We ran r2SCAN+D3(BJ)-ATM on C₄H₆N₂O₄ (P-1) (remark: doubtful) and found that its orientationally averaged effective hole mass (harmonic average) is 3.405 m₀.
We ran DFT (LDA) on LuCuSSe (C2/m) and found that its theoretical energy gap is 1.1 eV.
When C₂₈H₂₄N₂O₄S₄ (P-1) (P = 1.5 GPa) is calculated with r2SCAN+D3(BJ), the softest optical mode frequency at q = 0 (negative if unstable) is 54.76 cm⁻¹.
We ran PET-OMAD-S (machine-learned potential) on Pb4CdS5 (I4) and found that its B_0 is 52 GPa.
When MoW₃S₇Te (P3m1) is calculated with HSE06+D3(BJ), the theoretical energy gap is 0.8 eV.
We ran optB88-vdW on TiMnPdCd (Pmmm) (remark: doubtful: it includes the strain energy of another functional's geometry) and found that its E_f is -0.1 eV per atom.
When Ba₃Nb₂TiO₉ (P-3m1) is calculated with GAM, the V/N is 14 A^3/atom.
Experiment gives Ba2SnO4 (I4/mmm) a volume of 16.17 Å³/atom (diffraction). We ran MACE-MPA-0 (machine-learned potential) on Ba2SnO4 (Fddd) and found that its V/N is 21 A^3/atom.
We ran DFT-r2SCAN on Ta5Nb (P-3m1) (+1.5% uniaxial strain along [0001]) and found that its DOS near E_F (about ±0.2 eV) is 1.268 states/eV per atom, its strain energy is 2.693 meV per atom and its σ (uniaxial, tension positive) is 2.937 GPa.
We ran DFT-HSE06 on PbB₂Se₄ (I422) and found that its theoretical E_g (direct) is 2.698 eV and its orientationally averaged effective hole mass (harmonic average) is 0.435 m₀.
When IrAg2Cu2Al5 (Cm) is calculated with DFT-PBEsol, the theoretical energy gap is 0.0 eV.
When Ba₃HfTi₂O₉ (Amm2) (ε_biax = -2.25% in the (010) plane) is calculated with PET-OMat-S (machine-learned potential), the strain energy is 13.44 meV per atom and the average in-plane stress (tensile positive) is -7.154 GPa.